tetragonal PbPdF4 (I4/mcm) / DFT (r2SCAN) / magnetic moment 0.00 μB per atom
rhombohedral Sr2MnTeO6 (R-3) / r2SCAN+U / volume 13.0 Å³ per atom
monoclinic Li5Ti3O8 (P2/m) / r2SCAN+U / volume 8.9 Å³ per atom
tetragonal BaSr4In2Bi (I4/mcm) / r2SCAN+rVV10 / magnetic moment 0.08 μB per atom
hexagonal W2OsBe3 (P63/mmc) / DFT (r2SCAN) / volume 11.7 Å³ per atom
triclinic Rb3Mo7S14Cl3 (P1) / r2SCAN+rVV10 / calculated band gap 1.33 eV
monoclinic SrNi2AlO6 (C2/m) / DFT (r2SCAN) (remark: the magnetic order is undecided) / largest atomic moment 0.48 μB / magnetisation 0.10 T / size of the spin polarisation at Fermi level 100 % / lead of parallel spins over the best other order 1.2 meV per magnetic atom
Be2Ti2O5 (C2/m) / DFT (PBE) / density 3.93 g/cm³ / energy above competing phases 45 meV/atom / cohesive energy 6.51 eV/atom / states at Fermi level 0.31 per eV per atom
tetragonal CsNp2O7 (P4/nmm) / DFT (r2SCAN) (remark: the magnetic order is undecided) / magnetic moment 0.10 μB per atom
tetragonal ordered YOBr0.25Cl0.75 (P4mm) / DFT (PBE) / formation energy -3.04 eV per atom
tetragonal iron monoarsenide (P4/nmm) / DFT (r2SCAN) / volume 21.0 Å³ per atom; vs experiment: FeAs (Pnma): volume 13.81 Å³/atom (diffraction)
tetragonal LaC2 (I4/mmm) / DFT (r2SCAN) / shear modulus 39 GPa / Young's modulus 102 GPa
hexagonal KCd2Zn2Sb3 (P63/mmc) / r2SCAN+rVV10 / magnetic moment 0.00 μB per atom
rhombohedral La2ScAlO6 (R32) / DFT (r2SCAN) / density 6.11 g/cm³ / energy above competing phases 37 meV/atom / cohesive energy 6.94 eV/atom
rhombohedral Cs3V7O16 (R3m) / r2SCAN+U / calculated band gap 0.53 eV
K2CoO3 (Cmce) / r2SCAN+U / magnetic moment 0.00 μB per atom
orthorhombic CaIrAs (Cmcm) / DFT (r2SCAN) / formation energy -0.85 eV per atom
tetragonal potassium tetrafluoroaurate(III) (I4/mcm), nonmagnetic calculation / DFT (r2SCAN) / volume 17.0 Å³ per atom; vs experiment: KAuF4 (I4/mcm): volume 17.01 Å³/atom (diffraction)
monoclinic AgAuBr4 (P21/c) / hybrid DFT (HSE06) / calculated band gap 1.08 eV
trigonal ytterbium oxide selenide (P-3m1) / the Hubbard-I limit (on PBEsol, with multiplets scaled to measurement) / charge-transfer energy from the filled bands to the 4f shell 3.3 eV / valence of the lanthanide in the Hubbard-I limit 3
tetragonal AuInTe2 (P42/mbc) / r2SCAN+rVV10 / bulk modulus 29 GPa
rhombohedral Na5Ag2Cl7 (R-3m) / hybrid DFT (HSE06) / calculated band gap 3.64 eV
cubic Th3Pt3As4 (I-43d) / r2SCAN+rVV10 / magnetic moment 0.00 μB per atom
orthorhombic Na2CoS2 (Ibam), double counting: following, kelvin: 600 / PBEsol+DMFT at 600 K / magnetic ions' share of the states at the poorer edge of that gap 59 %
Cs2PbVI6 (P21/c) / DFT (PBE) / magnetic moment 0.30 μB per atom
Nb3N (R-3c) / DFT (r2SCAN) / formation energy -0.72 eV per atom
cubic ordered Cs0.5Rb0.5PaSe3 (Fm-3m) / r2SCANh / formation energy -1.68 eV per atom
cubic LaRe4Sb12 (Im-3) / DFT (r2SCAN) / magnetic moment 0.19 μB per atom
tetragonal Y2CoRu3Si4 (P-4m2) / DFT (r2SCAN) / bulk modulus 157 GPa
rhombohedral Au3AsSe3 (R3c) / DD-r2SCANH with spin-orbit coupling / calculated band gap 1.66 eV
tetragonal Ca2Ti2O5Cl2 (I4/mmm) / hybrid DFT (HSE06) / calculated least direct gap 4.33 eV
Cu2MoSe4 (I-42m) / a Pourbaix diagram (r2SCAN+rVV10, with tabulated energies of ions and oxides) / largest share of its atoms other than O and H that dissolve or leave as gas at pH 1 from −0.7 to 0.7 V 100 % / volume of the solids with oxygen that it turns into where it is least stable at pH 1 from −0.7 to 0.7 V, over its own 0.0 / largest driving force to decompose in water at pH 1 from −0.7 to 0.7 V 0.54 eV per atom